optB88-vdW run on CaSrSb [I4/mmm] (remark: without LO-TO splitting) finished: highest-frequency Γ mode without LO–TO splitting = 178 cm⁻¹
r2SCAN+rVV10 run on GeSi3 [R-3m] finished: mean atomic volume = 20.6 Å^3/atom
r2SCAN+SOC run on In2GeS [R-3m] finished: mean atomic volume = 22.5 Å^3/atom
LDA run on Sc2ZnAl [P4/mmm] finished: near-Fermi-level density of states (DOS, window half-width ≈ 0.2 eV) = 0.653 states/eV per atom, average electron speed at the Fermi level = 3.334 10⁵ m/s
r²SCAN run on Sn2GeSi [P-4m2], -0.5% biaxial strain in the (001) plane finished: unit-cell edge length a = 4.272 Å, unit-cell parameter c = 6.085 Å, volumetric mass density = 5.055 g cm⁻³, mean nearest-neighbour (NN) spacing = 2.615 Å, shortest Sn–X distance (X in the first shell) = 2.607 Å, largest Sn–ligand distance in the first coordination shell = 2.638 Å
HSE06+D3(BJ) run on 1T-tin(IV) selenide, -1% uniaxial deformation along [0001] finished: computed minimum vertical band gap = 1.832 eV [measured: unstrained SnSe2 (P-3m1): smallest direct gap 1.62 eV (optical measurement)]
PET-MAD-S 1.6 (machine-learned potential) run on TiO2 (titania) [Pna21] finished: frequency of the lowest Γ-point optical mode (negative values denote imaginary frequencies) = 24.99 cm⁻¹
PET-OMat-S (machine-learned potential) run on TaWNb2C4 [Pmm2] finished: frequency of the lowest Γ-point optical mode (negative values denote imaginary frequencies) = 136.0 cm⁻¹
r²SCAN run on ScSb2O4Cl [P4/mmm] (remark: without LO-TO splitting) finished: highest-frequency Γ mode without LO–TO splitting = 595 cm⁻¹
GLLB-SC run on Mg2TeSe [P4/mmm], SL with (m, n) = (1, 1) finished: electron effective mass m* = 0.28 m₀
PET-OMat-S+D3(BJ) (machine-learned potential) run on In3AlN4 [Amm2] finished: mean phonon thermal conductivity κ_ph at a temperature of 300 K = 66.14 W m⁻¹ K⁻¹, isotropic average of the lattice thermal conductivity tensor at 300 K in the absence of isotopic disorder = 66.76 W m⁻¹ K⁻¹
r²SCAN run on NaRhS2 [P-3m1] finished: mean phonon thermal conductivity κ_ph at a temperature of 300 K = 12.85 W m⁻¹ K⁻¹, phonon thermal conductivity κ_ph in the plane normal to c at 300 K = 17.63 W m⁻¹ K⁻¹, lattice thermal conductivity parallel to c (300 K) = 3.271 W m⁻¹ K⁻¹, isotropic average of the lattice thermal conductivity tensor at 300 K in the absence of isotopic disorder = 12.88 W m⁻¹ K⁻¹
PBEsol run on B2 ScZn [Pm-3m] (remark: doubtful) finished: average electron speed at the Fermi level = 3.360 10⁵ m/s
LDA run on Mg2Ru2P [P4/mbm] finished: near-Fermi-level density of states (DOS, window half-width ≈ 0.2 eV) = 0.323 states/eV per atom
r²SCAN run on InGa2Ge [Pmmm] (remark: doubtful: the k-mesh, or the interpolation on it, may be too coarse) finished: near-Fermi-level density of states (DOS, window half-width ≈ 0.2 eV) = 0.411 states/eV per atom, average electron speed at the Fermi level = 9.610 10⁵ m/s
r2SCAN+SOC run on alpha-manganese(II) selenide [Fm-3m] (remark: not the ground state) finished: near-Fermi-level density of states (DOS, window half-width ≈ 0.2 eV) = 0.088 states/eV per atom, highest spin magnetic moment among all atomic sites = 4.514 μ_B, highest atom-resolved orbital moment m_L in absolute value = 0.005 μ_B
r²SCAN run on 1T-TaS2 [P-3m1], +2.4% uniaxial strain along [11-20] finished: near-Fermi-level density of states (DOS, window half-width ≈ 0.2 eV) = 0.528 states/eV per atom, average electron speed at the Fermi level = 5.186 10⁵ m/s
r²SCAN run on IrF3 (iridium trifluoride) [R-3c] finished: mean atomic volume = 12.2 Å^3/atom [measured: volume 12.13 Å³/atom (diffraction)]
HSE06+D3 run on GeSe2O8 [C2/m] (remark: doubtful: it relaxed to a cell whose proportions differ from the given one's by over 8%) finished: maximum zone-centre phonon frequency ω_max of the modelled cell = 1044 cm⁻¹
PBEsol+D3(BJ) run on Ga3P2N [P3m1] finished: mean atomic volume = 16.7 Å^3/atom
BEEF-vdW run on BaPd2Sb [R-3m] finished: formation energy from the elements = -0.76 eV per atom
LDA run on AuCu6Ge [P-6m2] finished: near-Fermi-level density of states (DOS, window half-width ≈ 0.2 eV) = 0.331 states/eV per atom
r²SCAN run on Ta6O [C2/m], at 20 gigapascals finished: near-Fermi-level density of states (DOS, window half-width ≈ 0.2 eV) = 0.461 states/eV per atom
r²SCAN run on BaTa2As2O11 [R-3m] finished: mean atomic volume = 15.6 Å^3/atom
LDA run on KRhF6 [R-3] finished: near-Fermi-level density of states (DOS, window half-width ≈ 0.2 eV) = 0.811 states/eV per atom, spin polarization near the Fermi level = -99.78 %, highest spin magnetic moment among all atomic sites = 1.173 μ_B
PBEsol run on In2Ga3P3Bi2 [R3m], on the lattice of In2Ga3As3Bi2 finished: frequency of the lowest Γ-point optical mode (negative values denote imaginary frequencies) = 23.55 cm⁻¹
AM05 run on CdScS2 [R-3m], on the lattice of MgScS2 finished: near-Fermi-level density of states (DOS, window half-width ≈ 0.2 eV) = 0.592 states/eV per atom, average electron speed at the Fermi level = 2.978 10⁵ m/s
MGGAC run on Mo3WN4 [P-6m2], -0.8% uniaxial deformation along [11-20] finished: near-Fermi-level density of states (DOS, window half-width ≈ 0.2 eV) = 0.505 states/eV per atom
r²SCAN run on CaMgSeS [Amm2] finished: frequency of the lowest Γ-point optical mode (negative values denote imaginary frequencies) = -112.2 cm⁻¹
HSE12s run on In2GaAlN4 [P-42m], -3% biaxial strain parallel to (001) finished: computed minimum vertical band gap = 2.079 eV
TPSS run on Ti2Pt2GeSi [P-4m2] finished: formation energy from the elements = -0.84 eV per atom
vdW-DF run on B2 ZnMn [Pm-3m] finished: near-Fermi-level density of states (DOS, window half-width ≈ 0.2 eV) = 0.620 states/eV per atom, average electron speed at the Fermi level = 3.371 10⁵ m/s, spin polarization near the Fermi level = -8.33 %, highest spin magnetic moment among all atomic sites = 3.131 μ_B [measured: Mn0.50Zn0.50 (alloy, β1, CsCl type, Pm-3m): ordered moment 3.4 μB (for Mn, canted, total Mn moment, neutron diffraction)]